β-disilver telluride (P2$_{1}$/c, #14) (-3% biaxial strain in the (010) plane) was studied in DFT (PBEsol), where its distance from silver to the furthest atom in its first coordination sphere equals 3.148 angstrom and its lattice strain perpendicular to the (010) planes equals 3.778 %.
Within rev-vdW-DF2, Ga4Se3S (P3m1) is found to have a volume per atom of 24.1 A^3/atom.
Within PBE+D3(BJ), hexagonal Ga$_{2}$TeSe (P6$_{3}$mc, #186) (-1.5% biaxial strain in the (0001) plane) is found to have an energy difference ΔE with respect to the unstrained lattice of 3.949 meV per atom and a mean in-plane stress (negative in compression) of -1.499 GPa.
Within DFT (PBEsol), rhombohedral Bi$_{2}$Ni$_{2}$TiMg (R3m, #160) (+2% biaxial strain in the (0001) plane, other dimensions held) is found to have a mean nearest-neighbour (NN) spacing of 2.582 angstrom, a minimum first-shell distance around Mg of 2.719 angstrom and a distance from magnesium to the furthest atom in its first coordination sphere of 3.097 angstrom.
monoclinic Ni$_{3}$RuSi$_{4}$ (Pm, #6) (+0.5% biaxial strain in the (001) plane) was studied in GFN1-xTB (tight binding), where its volume per atom equals 14.2 A^3/atom.
Within DFT (PBEsol), rhombohedral InSc$_{4}$N$_{5}$ (R$\bar{3}$m, #166) (-3% biaxial strain in the (0001) plane) is found to have a mean in-plane stress (negative in compression) of -15.99 GPa.
Within r2SCAN meta-GGA, cubic InCa$_{3}$ (Fm$\bar{3}$m, #225) is found to have a density ρ of 2.993 g/cm³, a mean nearest-neighbour (NN) spacing of 3.486 angstrom, a lattice constant a of 8.050 angstrom and an average distance from the In site to its 8 nearest neighbors of 3.486 angstrom. When InCa3 (Fm-3m) is measured, a = 7.86 Å (Fe3Al type (D0_3)).
Within SevenNet-0 (machine-learned potential), cubic manganese monotelluride (Fm$\bar{3}$m, #225) (remark: not the ground state) is found to have a volume per atom of 23.9 A^3/atom. When MnTe (P63/mmc) is measured, the volume is 25.70 Å³/atom (300 K, diffraction).